Simulation summary

compound & space group & system & functional & remark & result & experimental value \\
\hline
Cu4Zn5 & I4/mmm & +1% biaxial strain in the (001) plane & r²SCAN & doubtful & strain energy per atom 0.614 meV/atom & - \\
NaRuO3 & R-3c & - & HSE & not the ground state; doubtful & maximum spin magnetic moment on a single atom 1.995 Bohr magnetons & - \\
SrFe$_{2}$O$_{6}$ & P6$_{3}$/mcm & - & r²SCAN & not the ground state & net magnetic moment μ 0.7 μB per atom & - \\
Fe$_{6}$AlSi & P$\bar{6}$m2 & - & PBEsol+SOC & - & net magnetic moment μ 1.5 μB per atom & Fe3Al0.5Si0.5 (alloy, Fm-3m): saturation moment per atom = 1.18 μB (spontaneous magnetisation at 300 K, vibrating sample magnetometer) \\
KRhBr$_{6}$ & R$\bar{3}$ & - & r2SCAN+SOC & doubtful: a missing or small moment may come from starting with too little spin, or none & electronic density of states near the Fermi level (within about 0.2 eV) 1.012 states/eV per atom & - \\
LuNiAl$_{2}$ & Cmcm & - & AM05 & - & atomic volume 16 A^3/atom & - \\
SnCd$_{3}$Se$_{4}$ & I4/mmm & -1% biaxial strain in the (001) plane & r²SCAN & - & strain along the (001) plane normal 0.674 % & - \\
IrPdGe & P4/nmm & +1% biaxial strain in the (100) plane & r²SCAN & - & electronic density of states near the Fermi level (within about 0.2 eV) 0.612 states/eV per atom; strain energy per atom 2.213 meV/atom; ⟨σ$_{∥}$⟩ (tension positive) 2.260 GPa & - \\
MoP & P6$_{3}$/mmc & -1% biaxial strain in the (0001) plane & TPSS & - & electronic density of states near the Fermi level (within about 0.2 eV) 0.423 states/eV per atom; mean carrier speed at the Fermi energy 5.960 10⁵ m/s & - \\
Ba$_{2}$CaRuSe$_{6}$ & I4/m & -1.2% biaxial strain in the (001) plane & r²SCAN & - & maximum spin magnetic moment on a single atom 0.000 Bohr magnetons; strain energy per atom 3.795 meV/atom; ⟨σ$_{∥}$⟩ (tension positive) -1.889 GPa & - \\
Ti$_{3}$TaC$_{3}$ & Cmcm & -0.8% biaxial strain in the (010) plane & r²SCAN & - & lattice constant a 8.642 Å; cell length b 8.674 Å; c 4.292 Å; density ρ 7.444 g/cm³; mean nearest-neighbour distance 2.114 Å; shortest Ta nearest-neighbour distance 2.157 Å & - \\
CsRbH2 & P4/mmm & +1.2% biaxial strain in the (110) plane & PET-MAD-S 1.6 (machine-learned potential) & - & atomic volume 26 A^3/atom & - \\
CuCd$_{2}$AlTe$_{4}$ & I$\bar{4}$2m & - & MACE-MPA-0+D3(BJ) (machine-learned potential) & - & atomic volume 31 A^3/atom & - \\
Zr$_{3}$Ni$_{4}$Ge$_{4}$ & Immm & - & LDA & - & electronic density of states near the Fermi level (within about 0.4 eV) 0.449 states/eV per atom & - \\
CuGa$_{2}$PS$_{2}$ & I$\bar{4}$m2 & +1.5% uniaxial strain along [001] & LDA & - & atomic volume 19 A^3/atom & - \\
AgIn$_{8}$ & I4/mmm & at 2 GPa & GGA-PBEsol & - & electronic density of states near the Fermi level (within about 0.2 eV) 0.415 states/eV per atom & - \\
Ru$_{2}$Co$_{3}$Pd$_{2}$ & C2/m & on the lattice of Fe2Co3Pd2 & HSE12s & - & net magnetic moment μ 1.4 μB per atom & - \\
C$_{22}$F$_{14}$ & P2$_{1}$/c & -3% biaxial strain in the (010) plane, other dimensions held & LDA & - & calculated smallest direct gap 0.547 eV & C22F14 (P21/c): optical gap = 1.78 eV (film, spectroscopic ellipsometry) \\
C$_{6}$F$_{4}$I$_{2}$ & P2$_{1}$/c & +1% biaxial strain in the (001) plane & HSE06+D3 & - & lattice constant a 8.227 Å; cell length b 6.119 Å; c 9.135 Å; density ρ 2.962 g/cm³; mean nearest-neighbour distance 1.466 Å; shortest F nearest-neighbour distance 1.336 Å & C6F4I2 (P21/c): a = 6.219, b = 11.617, c = 5.788 Å (180 K, X-ray diffraction, on the paper's own axes) \\
BaLuP$_{2}$O$_{8}$ & P$\bar{3}$m1 & -2% biaxial strain in the (0001) plane & HSE03+SOC & - & calculated band-gap energy 0.0 eV & - \\
Hg2CuTi-type Ti$_{2}$FeGa & - & - & PBEsol+SOC & - & electronic density of states near the Fermi level (within about 0.2 eV) 1.628 states/eV per atom & - \\
RuIrNi$_{4}$Al$_{2}$C & P4/mmm & - & SCAN & - & electronic density of states near the Fermi level (within about 0.4 eV) 0.605 states/eV per atom & - \\
C$_{2}$Cl$_{16}$Si$_{6}$ & P$\bar{1}$ & - & LDA & doubtful & CBM effective mass 1.82 mₑ & - \\
RbInAs & C2/m & - & r²SCAN & - & atomic volume 33 A^3/atom & - \\
TaW$_{2}$S$_{4}$Se$_{2}$ & P3m1 & - & r²SCAN & - & electronic density of states near the Fermi level (within about 0.2 eV) 0.273 states/eV per atom & - \\
Cd$_{2}$ZnSSe$_{2}$ & Cmc2$_{1}$ & - & GW (G₀W₀@r2SCAN) & - & calculated smallest direct gap 2.065 eV & - \\
In$_{2}$Al$_{4}$PSb$_{5}$ & Cm & -1.2% biaxial strain in the (001) plane & HSE & - & atomic volume 29 A^3/atom & - \\
TiPt$_{7}$ & I4/mmm & -0.5% biaxial strain in the (001) plane & PET-OMat-S (machine-learned potential) & - & strain energy per atom 0.556 meV/atom; ⟨σ$_{∥}$⟩ (tension positive) -1.170 GPa & - \\
TiCo$_{2}$NiSi$_{5}$ & P3m1 & - & MACE-MPA-0 (machine-learned potential) & - & stiffness matrix element C44 44.25 GPa; Poisson's ratio (Voigt–Reuss–Hill average) 0.354; longitudinal wave velocity of the polycrystalline aggregate 6.912 km s⁻¹; isotropic aggregate V$_{S}$ 3.286 km s⁻¹; Debye temperature Θ$_{D}$ from the average sound velocity 460.4 K & - \\
Nb2Mo5 & C2/m & - & r²SCAN & - & atomic volume 16 A^3/atom & - \\
MgZn3STe3 & Amm2 & -1% uniaxial strain along [100] & HSE & - & maximum first-shell bond length around zinc 2.703 Å; average strain perpendicular to the loading direction 0.283 % & - \\
Y$_{4}$SiGeTe$_{2}$ & Imma & Imma order with 62% unlike pairs & MS-PBEl & - & electronic density of states near the Fermi level (within about 0.4 eV) 0.266 states/eV per atom & - \\